First-principles data

Calculations on the tetragonal LaIrSi$_3$ (100) surface (space group I4mm) (6.4 Å film) with DFT (PBE) yield a vacuum work function of 4.0 eV.
Measurements on NbSe2 (P63/mmc) find a work function of 5.9 eV. With rev-vdW-DF2, we obtain for a sheet of 4H-NbSe2 (space group P-6m2) (1 layer) a vacuum work function of 5.7 eV.